Calculated properties

ScAlGa2N4 (space group R3m), neutral N vacancy (next to 6 Ga), under +0.8% of biaxial strain in the (0001) plane, 32-atom cell by SCAN → calculated width of the largest electronic gap close to EF 0.649 eV, calculated ε(lowest unoccupied) − ε(highest occupied) 0.000 eV
hieratite (K2SiF6) by LDA → calculated width of the largest electronic gap close to EF 7.348 eV, calculated ε(lowest unoccupied) − ε(highest occupied) 7.348 eV [observed: optical gap 9.6 eV (powder, 7.3 K, exciton peak in synchrotron VUV luminescence excitation spectrum)]
Sc3InN4 (space group I4/mmm, #139), Zr on the Sc site (Zr_Sc) (site 2 of 2), 1 out of 12 by PW91 → calculated width of the largest electronic gap close to EF 0.665 eV, calculated ε(lowest unoccupied) − ε(highest occupied) 0.000 eV
Cu2GaAlO4 (space group P-3m1, #164), neutral Cu on the Ga site (Cu_Ga), (0001)-oriented, in-plane biaxial strain of -1.2%, supercell size 32 atoms by PBEsol (remark: doubtful: the moment doesn't fit the electron count, so bands are partly filled on this k-mesh) → calculated width of the largest electronic gap close to EF 0.919 eV, calculated ε(lowest unoccupied) − ε(highest occupied) 0.000 eV [observed: undoped CuAl0.5Ga0.5O2 (alloy, R-3m): band gap 2.84 eV (optical absorption)]
InGaAlAs3 (space group P3m1, #156) by r²SCAN → calculated width of the largest electronic gap close to EF 0.403 eV, calculated ε(lowest unoccupied) − ε(highest occupied) 0.403 eV
willemite-II Si3N4, neutral missing N atom (v_N), calculated in a cell of 28 atoms by LDA → calculated width of the largest electronic gap close to EF 1.909 eV, calculated ε(lowest unoccupied) − ε(highest occupied) 0.000 eV [observed: undoped Si3N4 (amorphous): band gap 5.0 eV (298 K)]
Li3As (space group Fm-3m, #225), neutral missing As atom (v_As), calculated in a cell of 64 atoms by HSEsol (remark: doubtful) → calculated width of the largest electronic gap close to EF 1.342 eV, net spin magnetic moment per cell 1 μB
tetragonal LaOCl (space group P4/nmm, #129), As on the O site (As_O), 1 out of 8 by BLYP → calculated width of the largest electronic gap close to EF 2.115 eV, calculated ε(lowest unoccupied) − ε(highest occupied) 0.163 eV
Cd2SeTe (space group P2), neutral Te-on-Se antisite (site 2 of 2), 24-atom cell by LDA → calculated width of the largest electronic gap close to EF 0.494 eV, calculated ε(lowest unoccupied) − ε(highest occupied) 0.494 eV
AgTlTe (space group Pnma, #62) by r²SCAN → calculated width of the largest electronic gap close to EF 0.893 eV, calculated ε(lowest unoccupied) − ε(highest occupied) 0.893 eV
HfZrO4 (space group C2/m), neutral Hf vacancy, 36-atom cell by LAK → calculated width of the largest electronic gap close to EF 3.234 eV, calculated ε(lowest unoccupied) − ε(highest occupied) 0.000 eV
Y3InN4 (space group Cmmm, #65), neutral O interstitial (O_i), calculated in a cell of 32 atoms by PBEsol → calculated width of the largest electronic gap close to EF 0.832 eV, calculated ε(lowest unoccupied) − ε(highest occupied) 0.832 eV
GeSi5N8 (space group Pm, #6), neutral Ge on the Si site (Ge_Si) (site 2 of 5), calculated in a cell of 28 atoms by AM05 → calculated width of the largest electronic gap close to EF 3.725 eV, calculated ε(lowest unoccupied) − ε(highest occupied) 3.725 eV
ScInO3 (space group R-3, #148), neutral In on the Sc site (In_Sc), calculated in a cell of 40 atoms by HSEsol → calculated width of the largest electronic gap close to EF 4.437 eV, calculated ε(lowest unoccupied) − ε(highest occupied) 4.437 eV
Cd3ZnTe4 (space group P-43m, #215) by r²SCAN → calculated width of the largest electronic gap close to EF 1.264 eV, calculated ε(lowest unoccupied) − ε(highest occupied) 1.264 eV
MgIn2S4 (space group I4_1/amd, #141) by PBEsol → calculated width of the largest electronic gap close to EF 1.734 eV, calculated ε(lowest unoccupied) − ε(highest occupied) 1.734 eV